Calculated properties

compound & space group & system & functional & remark & result & measured \\
\hline
SnSSe & P3m1, trigonal & substitutional P impurity at the Se site (PSe) (site 1 of 5), 6.67% P & r2SCAN+D3(BJ) & doubtful: the moment doesn't fit the electron count, so bands are partly filled on this k-mesh & calculated widest gap near the Fermi level 0.610 eV; calculated gap between filled and empty levels 0.000 eV & SnSSe (alloy, P-3m1): band gap 1.59 eV (nanostructure, diffuse reflectance) \\
Si3Ge9N16 & P1, triclinic & - & r²SCAN & - & calculated widest gap near the Fermi level 3.122 eV; calculated gap between filled and empty levels 3.122 eV & - \\
InGaAlP3 & P3m1, trigonal & - & B3LYP & - & calculated widest gap near the Fermi level 2.368 eV; calculated gap between filled and empty levels 2.368 eV & - \\
InAl2N3 & Cmc2_1, orthorhombic & - & GGA-PBE & - & calculated widest gap near the Fermi level 1.548 eV; calculated gap between filled and empty levels 1.548 eV & - \\
Sr2MgB2S6 & C2/m, monoclinic & substitutional P impurity at the S site (PS) (3-fold site), 1 in 18 & GGA-PBE & - & calculated widest gap near the Fermi level 0.709 eV; calculated gap between filled and empty levels 0.709 eV & - \\
SnSiC2 & R3m, rhombohedral & - & HSE06@PBE & - & calculated widest gap near the Fermi level 1.749 eV; calculated gap between filled and empty levels 1.749 eV & - \\
ZrSi5N8 & I-4, tetragonal & neutral Zr antisite on the Si site (ZrSi) (site 2 of 2), 28-atom cell & HSE06@PBE & - & calculated widest gap near the Fermi level 4.062 eV; calculated gap between filled and empty levels 4.062 eV & - \\
kesterite-type Cu2ZnGeSe4 & - & - & HSE06 & - & calculated widest gap near the Fermi level 1.077 eV; calculated gap between filled and empty levels 1.077 eV & band gap 1.38 eV (powder, diffuse reflectance) \\
MgZn2O3 & P3m1, trigonal & neutral O monovacancy (VO) (next to 4 Zn), under +0.75% of biaxial strain in the (0001) plane ({111} on the underlying cubic axes), 24-atom cell & PBE0@PBE & - & calculated widest gap near the Fermi level 3.287 eV; calculated gap between filled and empty levels 3.287 eV & MgZn2O3 (alloy, P63mc): band gap 3.99 eV (film, optical transmission) \\
W2MoS5Te & Cm, monoclinic & - & GFN1-xTB (tight binding) & doubtful: it relaxed to a cell whose proportions differ from the given one's by over 8% & calculated widest gap near the Fermi level 1.307 eV; calculated gap between filled and empty levels 1.307 eV & - \\
InGa4AlP6 & R3, rhombohedral & - & GGA-PBEsol & - & calculated widest gap near the Fermi level 1.230 eV; calculated gap between filled and empty levels 1.230 eV & - \\
Ga2AlAs3 & P1 & - & PBE+D3 & - & calculated widest gap near the Fermi level 0.788 eV; calculated gap between filled and empty levels 0.788 eV & - \\
rock-salt CaS & Fm-3m, cubic & - & RPBE & - & calculated widest gap near the Fermi level 2.400 eV; calculated gap between filled and empty levels 2.400 eV & band gap 4.41 eV \\
delafossite CuAlO2 & R-3m, rhombohedral & - & mBJ & - & calculated widest gap near the Fermi level 2.197 eV; calculated gap between filled and empty levels 2.197 eV & - \\
beta-Li3PO4 & Pmn2_1, orthorhombic & substitutional Mn impurity at the Li site (MnLi) (site 1 of 2), 8.33% Mn & GGA-PBEsol & - & calculated widest gap near the Fermi level 2.630 eV; calculated gap between filled and empty levels 0.000 eV & undoped Li3PO4 (γ, Pnma): band gap 8.0 eV (single crystal) \\
M'-type YTaO4 & - & substitutional Hf impurity at the Ta site (HfTa), 1 in 4 & LDA & - & calculated widest gap near the Fermi level 3.917 eV; calculated gap between filled and empty levels 0.000 eV & YTaO4 (P2/c): optical gap 5.1 eV (at an unstated temperature, from absorption and luminescence, on a powder) \\
24R-SiC & R3m, rhombohedral & substitutional N impurity at the C site (NC) (site 5 of 8), 12.5% N & r²SCAN & doubtful & calculated widest gap near the Fermi level 1.379 eV & undoped SiC (24R, R3m): band gap 2.73 eV (indirect, exciton energy gap (exciton binding energy not added), low temperature, optical absorption and luminescence) \\
CuAlCr4S8 & I-4m2 & - & B3LYP & - & calculated widest gap near the Fermi level 1.856 eV; calculated gap between filled and empty levels 1.856 eV; largest spin moment on one atom 2.786 μB & CuAlCr4S8 (orthorhombic distorted breathing pyrochlore, Imm2): ordered moment 2.2 μB (for Cr, 2 K, powder neutron diffraction) \\
Cd5BeS3Se3 & P3m1 & P substituting for S (site 1 of 3), 1 in 12 & GGA-PBEsol & doubtful: the moment doesn't fit the electron count, so bands are partly filled on this k-mesh & calculated widest gap near the Fermi level 0.650 eV; calculated gap between filled and empty levels 0.000 eV & - \\
HgMgSeTe & R3m, rhombohedral & substitutional In impurity at the Hg site (InHg), 14.3% In & PBE+D3(BJ) & - & calculated widest gap near the Fermi level 0.380 eV; calculated gap between filled and empty levels 0.000 eV & - \\
rutile TiO2 & P42/mnm & - & HSE06 & - & calculated widest gap near the Fermi level 3.315 eV; calculated gap between filled and empty levels 3.315 eV & band gap 3.1 eV (rutile, nominal reported gap) \\
K3ZnH5 & I4/mcm, tetragonal & neutral Zn monovacancy (VZn), 36-atom cell & GGA-PBE & - & calculated widest gap near the Fermi level 2.389 eV; calculated gap between filled and empty levels 0.547 eV & - \\
YSc2N3 & C2/m, monoclinic & neutral Sc monovacancy (VSc) (site 1 of 2), 24-atom cell & GGA-PBE & doubtful: the moment doesn't fit the electron count, so bands are partly filled on this k-mesh & calculated widest gap near the Fermi level 0.584 eV; calculated gap between filled and empty levels 0.000 eV & - \\
MgCd3Zn2S6 & P3m1 & - & PBEsol0 & - & calculated widest gap near the Fermi level 3.103 eV; calculated gap between filled and empty levels 3.103 eV & - \\